Simulation summary

monoclinic zirconium oxide (P2$_{1}$/c)
functional: HSEsol
calculated largest energy gap near the Fermi level: 5.232 eV
calculated gap between the highest occupied and lowest unoccupied levels: 5.232 eV
experiment: band gap 5.5 eV

Mg2IrAl3 (P63/mmc), neutral Ir-on-Al antisite, 36-atom cell
functional: LDA
DOS near E$_{F}$ (about ±0.4 eV): 0.400 states/eV per atom

hexagonal perovskite Ba$_{5}$Ta$_{4}$O$_{15}$, substitutional hafnium on the barium site (site 1 of 3), 1 of 5 replaced
functional: SevenNet-0 (machine-learned potential)
ΔE$_{sub}$: 2.94 eV

zinc metagermanate ilmenite, substitutional cobalt on the zinc site, 1 of 8 replaced
functional: RS-DDH
calculated largest energy gap near the Fermi level: 4.318 eV
calculated gap between the highest occupied and lowest unoccupied levels: 4.318 eV
total spin magnetic moment of the cell: 3 μ_B
largest single-site spin moment (m$_{max}$): 2.674 μ_B